DFT results

MgY2SiO6 (I4/m) (on the lattice of MgLa2SiO6) was studied in DFT (PBEsol) (remark: without LO-TO splitting), where its top zone-centre optical mode equals 719 cm⁻¹.
Within DFT (PBEsol), ordered YTe0.5S0.5 (R-3m) is found to have an E_form of -1.79 eV/atom.
Within DFT (PBEsol), Cs5HF4 (C2/m) is found to have an average volume per atom of 27.0 Å³/atom.
Within GFN1-xTB (tight binding), GaAl2P3 (Imm2) (+1% biaxial strain in the (001) plane) is found to have a strain energy of 1.364 meV per atom and an average in-plane stress (σ_xx + σ_yy)/2 (tensile > 0) of 1.000 GPa.
Within DFT (PBEsol), Pd2Ni (I4/mmm) (+2% uniaxial strain along [001]) is found to have a DOS within ~0.2 eV of E_F of 1.553 states/eV per atom, an average Fermi velocity of 2.884 10⁵ m/s, a spin polarization around the Fermi energy of -69.83 %, a highest spin magnetic moment among all atomic sites of 0.863 Bohr magnetons, a strain energy of 1.815 meV per atom and a uniaxial stress σ (positive in tension) of 2.222 GPa.
Within SevenNet-0+D3(BJ) (machine-learned potential), KMgPCl6 (P312) (+1.2% biaxial strain in the (10-10) plane) is found to have an average volume per atom of 28.6 Å³/atom.
LaNiGe2Sn (I4mm) (on the lattice of LaPtGe2Sn) was studied in hybrid DFT (HSE06) (remark: without LO-TO splitting), where its top zone-centre optical mode equals 196 cm⁻¹.
Al2NP (P3m1) was studied in vdW-DF2 (remark: without LO-TO splitting), where its top zone-centre optical mode equals 595 cm⁻¹.
Within DFT (PBEsol), HgCd4Se4Te (Imm2) (on the lattice of HgZn4Se4Te) is found to have a calculated smallest valence-to-conduction band gap at the same k-point of 0.357 eV.
Within HSE03, ZrAuCuIn (F-43m) (on the lattice of ZrIrCuIn) is found to have a calculated band-gap energy of 0.00 eV.
2H-chromium disulfide (+1.8% shear strain between [11-20] and [0001]) was studied in r2SCAN+D3(BJ), where its strain energy equals 0.141 meV per atom and its τ equals 0.153 GPa.
YCuIn3 (I4mm) was studied in hybrid DFT (HSE06), where its DOS within ~0.2 eV of E_F equals 0.186 states/eV per atom.
Within DFT (PBEsol), GaAl6P7 (I-4m2) is found to have an elastic constant C13 of 65.48 GPa, an elastic constant C33 of 128.4 GPa, an elastic constant C44 of 60.23 GPa, a ν_VRH of 0.272, an empirical-model Hv of 7.043 GPa and a longitudinal wave speed c_L in a polycrystal of 7.560 km s⁻¹.
Within DFT-LDA, MgCdSSe (P63mc) is found to have an average volume per atom of 25.1 Å³/atom.
In the lab, Te (crystalline tellurium, P3121) shows a highest zone-centre phonon of 142 cm⁻¹ (Raman scattering). Te (tellurium) (R-3) was studied in DFT (r2SCAN) (remark: without LO-TO splitting), where its top zone-centre optical mode equals 140 cm⁻¹.
TaTiB4 (Pmmm) (1 + 1 superlattice) was studied in DFT (PBEsol), where its E_form equals -0.96 eV/atom.